DFT (PBEsol) predicts that ordered Sc0.5In0.5N [P4/mmm, No. 123] ((001) in-plane biaxial strain of -3%) has a lattice parameter along the a axis of 3.117 Å, a lattice parameter c of 4.721 Å, a ρ_calc of 6.798 g/cm³, an average nearest-neighbor distance of 2.204 Å, a minimum first-shell distance around N of 2.204 Å and a d_max from N to its first coordination shell of 2.361 Å.

DFT (PBEsol) gives δ-titanium hydride a lattice parameter along the a axis of 4.376 Å, a ρ_calc of 3.955 g/cm³, an average nearest-neighbor distance of 1.895 Å and a mean Ti–neighbor distance (8 nearest neighbors) of 1.895 Å. When it is measured, a = 4.44 Å (fcc) and the density is 3.75 g/cm³ (fcc).

DFT (PBEsol) gives Zr2Ni [I4/mcm, No. 140] (under 6 GPa pressure) a lattice parameter along the a axis of 6.343 Å, a lattice parameter c of 5.055 Å, a ρ_calc of 7.876 g/cm³, an average nearest-neighbor distance of 2.637 Å, a minimum first-shell distance around Ni of 2.528 Å and a d_max from Ni to its first coordination shell of 2.692 Å. When Zr2Ni (I4/mcm) at ambient pressure is measured, the density is 7.234 g/cm³ (single crystal, 293 K). When Zr2Ni (CuAl2 type, I4/mcm) at ambient pressure is measured, a = 6.49, c = 5.27 Å.

DFT (PBEsol) gives ordered AlP0.5As0.5 [P3m1, No. 156] a lattice parameter along the a axis of 3.934 Å, a lattice parameter c of 6.464 Å, a ρ_calc of 3.065 g/cm³ and an average nearest-neighbor distance of 2.395 Å.

DFT (PBEsol) gives CaMg2As2 [P-3m1, No. 164] a lattice parameter along the a axis of 4.338 Å, a lattice parameter c of 7.041 Å, a ρ_calc of 3.451 g/cm³ and an average nearest-neighbor distance of 2.722 Å. In experiments on it, a = 4.34, c = 7.13 Å (Al2CaSi2 type, X-ray diffraction) and the density is 3.4 g/cm³ (Al2CaSi2 type, X-ray density).

DFT (PBEsol) gives rock-salt barium sulfide (under 0.5 GPa pressure) a lattice parameter along the a axis of 6.309 Å, a ρ_calc of 4.480 g/cm³, an average nearest-neighbor distance of 3.155 Å, a minimum first-shell distance around Ba of 3.155 Å, a d_max from Ba to its first coordination shell of 3.155 Å and a change in cell volume of -1.038 %. Experiment gives BaS (NaCl type (B1), Fm-3m) at ambient pressure a = 6.36 Å. Experiment gives BaS (cubic, Fm-3m) at ambient pressure a density of 4.25 g/cm³ (298 K).

DFT (PBEsol) predicts that diamond cubic silicon has a lattice parameter along the a axis of 5.432 Å, a ρ_calc of 2.327 g/cm³, an average nearest-neighbor distance of 2.352 Å and a mean Si–neighbor distance (4 nearest neighbors) of 2.352 Å. Experimentally, it has a = 5.43 Å (diamond, 300 K) and a density of 2.33 g/cm³ (bulk).

DFT (PBEsol) predicts that CsCl-type rhodium aluminide (under 3 GPa pressure) has a lattice parameter along the a axis of 2.958 Å, a ρ_calc of 8.331 g/cm³, an average nearest-neighbor distance of 2.562 Å, a minimum first-shell distance around Al of 2.562 Å, a d_max from Al to its first coordination shell of 2.562 Å and a change in cell volume of -1.351 %. In the lab, RhAl (B2, Pm-3m) at ambient pressure shows a = 2.981 Å. In the lab, RhAl (Pm-3m) at ambient pressure shows a density of 8.1 g/cm³ (X-ray).

DFT (PBEsol) gives B6P [R-3m] a lattice parameter along the a axis of 5.970 Å, a lattice parameter c of 11.78 Å, a ρ_calc of 2.626 g/cm³, an average nearest-neighbor distance of 1.761 Å, a minimum first-shell distance around B of 1.732 Å and a d_max from B to its first coordination shell of 1.909 Å. Experimentally, it has a = 5.984, c = 11.85 Å (rhombohedral, hexagonal axes) and a density of 2.6 g/cm³ (crystal or theoretical maximum density).

DFT (PBEsol) gives niccolite (nickel arsenide) a lattice parameter along the a axis of 3.602 Å, a lattice parameter c of 4.943 Å, a ρ_calc of 7.989 g/cm³ and an average nearest-neighbor distance of 2.419 Å. As measured, it has a = 3.619, c = 5.049 Å (NiAs type) and a density of 7.78 g/cm³ (nickeline, specific gravity).

DFT (PBEsol) gives TiSi2C3 [P3m1, No. 156] ((0001) in-plane biaxial strain of -0.75%) a lattice parameter along the a axis of 3.120 Å, a lattice parameter c of 7.888 Å, a ρ_calc of 3.498 g/cm³, an average nearest-neighbor distance of 1.907 Å, a minimum first-shell distance around Ti of 1.977 Å and a d_max from Ti to its first coordination shell of 2.071 Å.

DFT (PBEsol) predicts that InAl3P2As2 [P-4m2, No. 115] has a lattice parameter along the a axis of 4.013 Å, a lattice parameter c of 11.33 Å, a ρ_calc of 3.709 g/cm³ and an average nearest-neighbor distance of 2.434 Å.

DFT (PBEsol) predicts that ordered Sc0.5Ga0.5N [R-3m, No. 166] ((0001) in-plane biaxial strain of +2%) has a lattice parameter along the a axis of 3.167 Å, a lattice parameter c of 14.61 Å, a ρ_calc of 5.600 g/cm³, an average nearest-neighbor distance of 2.186 Å, a minimum first-shell distance around Sc of 2.219 Å and a d_max from Sc to its first coordination shell of 2.219 Å.

DFT (PBEsol) predicts that zinc-blende ZnS [F-43m, No. 216] (uniaxial [111] strain of +1%) has a lattice parameter along the a axis of 5.368 Å, a ρ_calc of 4.184 g/cm³, an average nearest-neighbor distance of 2.323 Å, a minimum first-shell distance around Zn of 2.323 Å, a d_max from Zn to its first coordination shell of 2.330 Å and a mean transverse normal strain of -0.239 %. When unstrained ZnS (cubic, F-43m) is measured, a = 5.41 Å (300 K). When unstrained ZnS (β, F-43m) is measured, the density is 4.09 g/cm³ (300 K).

r2SCAN meta-GGA gives InGaNAs [P3m1] a lattice parameter along the a axis of 3.687 Å, a lattice parameter c of 6.473 Å, a ρ_calc of 5.959 g/cm³ and an average nearest-neighbor distance of 2.244 Å.

DFT (PBEsol) predicts that TiP-type zirconium monoarsenide ((0001) in-plane biaxial strain of -1%) has a lattice parameter along the a axis of 3.743 Å, a lattice parameter c of 12.95 Å, a ρ_calc of 7.021 g/cm³, an average nearest-neighbor distance of 2.669 Å, a minimum first-shell distance around Zr of 2.637 Å and a d_max from Zr to its first coordination shell of 2.766 Å. In the lab, unstrained ZrAs (hexagonal, P63/mmc) shows a = 3.8, c = 12.87 Å.

r2SCAN meta-GGA predicts that D022 vanadium trialuminide (uniaxial [110] strain of +4.5%) has a lattice parameter along the a axis of 3.825 Å, a lattice parameter c of 8.176 Å, a ρ_calc of 3.665 g/cm³, an average nearest-neighbor distance of 2.642 Å, a minimum first-shell distance around V of 2.642 Å and a d_max from V to its first coordination shell of 2.799 Å. As measured, unstrained VAl3 (I4/mmm) has a = 3.777, c = 8.324 Å (powder X-ray diffraction).

DFT (PBEsol) gives α-Zr2N2S ((0001) in-plane biaxial strain of -1.5%) a lattice parameter along the a axis of 3.538 Å, a lattice parameter c of 6.443 Å, a ρ_calc of 5.766 g/cm³, an average nearest-neighbor distance of 2.233 Å, a minimum first-shell distance around S of 2.784 Å and a d_max from S to its first coordination shell of 3.119 Å. In experiments on unstrained Zr2N2S (P-3m1), a = 3.605, c = 6.421 Å (powder, diffraction).

DFT (PBEsol) gives lithium borocarbide [P63/mmc, No. 194] (under 6 GPa pressure) a lattice parameter along the a axis of 2.720 Å, a lattice parameter c of 6.751 Å, a ρ_calc of 2.285 g/cm³, an average nearest-neighbor distance of 1.815 Å, a minimum first-shell distance around Li of 2.305 Å and a d_max from Li to its first coordination shell of 2.305 Å. Experimentally, LiBC (P63/mmc) at ambient pressure has a = 2.75, c = 7.054 Å (Rietveld refinement of powder diffraction).

DFT (PBEsol) predicts that InBN2 [P-4m2, No. 115] ((110) in-plane biaxial strain of -0.5%) has a lattice parameter along the a axis of 2.917 Å, a lattice parameter c of 4.621 Å, a ρ_calc of 6.491 g/cm³, an average nearest-neighbor distance of 1.772 Å, a minimum first-shell distance around In of 2.102 Å and a d_max from In to its first coordination shell of 2.102 Å.

DFT (PBEsol) gives IrCu [P-6m2, No. 187] a lattice parameter along the a axis of 2.653 Å, a lattice parameter c of 4.270 Å, a ρ_calc of 16.32 g/cm³ and an average nearest-neighbor distance of 2.627 Å.

DFT (PBEsol) predicts that wurtzite silicon carbide (under 4 GPa pressure) has a lattice parameter along the a axis of 3.058 Å, a lattice parameter c of 5.017 Å, a ρ_calc of 3.277 g/cm³, an average nearest-neighbor distance of 1.872 Å, a minimum first-shell distance around C of 1.872 Å and a d_max from C to its first coordination shell of 1.885 Å. Measurements on SiC (2H wurtzite, P63mc) at ambient pressure find a density of 3.2 g/cm³ (single crystal, X-ray density, X-ray diffraction). Measurements on SiC (α, hexagonal, P63mc) at ambient pressure find a = 3.082, c = 5.039 Å.

DFT (PBEsol) predicts that GaAlN2 [P4/mmm] (at 5 GPa) has a lattice parameter along the a axis of 2.908 Å, a lattice parameter c of 4.116 Å, a ρ_calc of 5.948 g/cm³, an average nearest-neighbor distance of 2.057 Å, a minimum first-shell distance around Al of 2.057 Å and a d_max from Al to its first coordination shell of 2.058 Å.

DFT (PBEsol) gives rhombohedral yttrium oxyfluoride (under 5 GPa pressure) a lattice parameter along the a axis of 3.725 Å, a lattice parameter c of 18.51 Å, a ρ_calc of 5.551 g/cm³, an average nearest-neighbor distance of 2.268 Å, a minimum first-shell distance around O of 2.219 Å and a d_max from O to its first coordination shell of 2.233 Å. When YOF (rhombohedral, R-3m) at ambient pressure is measured, the density is 5.23 g/cm³ (powder, X-ray density, X-ray diffraction). When YOF (β, rhombohedral, R-3m) at ambient pressure is measured, a = 3.826, c = 18.966 Å.

DFT (PBEsol) predicts that fcc copper (uniaxial [111] strain of +3%) has a lattice parameter along the a axis of 3.582 Å, a ρ_calc of 9.195 g/cm³, an average nearest-neighbor distance of 2.501 Å, a minimum first-shell distance around Cu of 2.501 Å, a d_max from Cu to its first coordination shell of 2.564 Å and a mean transverse normal strain of -0.731 %. In experiments on unstrained Cu (fcc, Fm-3m), a = 3.603 Å (not marked as room temperature, probably low temperature) and the density is 8.93 g/cm³.

DFT (PBEsol) predicts that rock-salt PbSe [Fm-3m] (at 8 GPa) has a lattice parameter along the a axis of 5.869 Å, a ρ_calc of 9.404 g/cm³, an average nearest-neighbor distance of 2.934 Å, a minimum first-shell distance around Pb of 2.934 Å, a d_max from Pb to its first coordination shell of 2.934 Å and a change in cell volume of -11.11 %. Experimentally, PbSe (Fm-3m) at ambient pressure has a = 6.15 Å (300 K). Experimentally, PbSe (clausthalite, Fm-3m) at ambient pressure has a density of 8.269 g/cm³ (X-ray).

DFT (PBEsol) gives CuAu-ordered InGaP2 [P-4m2] a lattice parameter along the a axis of 3.987 Å, a lattice parameter c of 5.684 Å, a ρ_calc of 4.531 g/cm³ and an average nearest-neighbor distance of 2.415 Å.

DFT (PBEsol) gives tetragonal magnesium hydride a lattice parameter along the a axis of 4.473 Å, a lattice parameter c of 3.008 Å, a ρ_calc of 1.453 g/cm³ and an average nearest-neighbor distance of 1.926 Å. Experimentally, it has a = 4.501, c = 3.01 Å (α, rutile) and a density of 1.45 g/cm³ (tetragonal, 298 K).

DFT (PBEsol) predicts that rock-salt zirconium carbide has a lattice parameter along the a axis of 4.672 Å, a ρ_calc of 6.725 g/cm³, an average nearest-neighbor distance of 2.336 Å, a minimum first-shell distance around C of 2.336 Å and a d_max from C to its first coordination shell of 2.336 Å. When it is measured, a = 4.703 Å (B1 (NaCl), 298 K) and the density is 6.7 g/cm³ (theoretical density).

r2SCAN meta-GGA gives SiGe [Pmma] (-0.5% biaxial strain in the (001) plane) a lattice parameter along the a axis of 3.901 Å, a cell parameter along the b axis of 3.906 Å, a lattice parameter c of 5.563 Å, a ρ_calc of 3.945 g/cm³, an average nearest-neighbor distance of 2.379 Å and a minimum first-shell distance around Si of 2.363 Å.

DFT (PBEsol) gives rock-salt sodium bromide (under 6 GPa pressure) a lattice parameter along the a axis of 5.575 Å, a ρ_calc of 3.944 g/cm³, an average nearest-neighbor distance of 2.788 Å, a minimum first-shell distance around Na of 2.788 Å, a d_max from Na to its first coordination shell of 2.788 Å and a change in cell volume of -16.29 %. When NaBr (cubic, Fm-3m) at ambient pressure is measured, a = 5.96 Å (single crystal). When NaBr (rock salt, Fm-3m) at ambient pressure is measured, the density is 3.202 g/cm³ (300 K, X-ray density).

DFT (PBEsol) predicts that NaCuO2 [C2/m] has a lattice parameter along the a axis of 6.460 Å, a cell parameter along the b axis of 2.739 Å, a lattice parameter c of 6.084 Å, a ρ_calc of 4.265 g/cm³, an average nearest-neighbor distance of 1.966 Å and a β (conventional cell) of 121.0 °. In the lab, it shows a = 6.351, b = 2.747, c = 6.103 Å (powder, time-of-flight neutron diffraction, on the paper's own axes).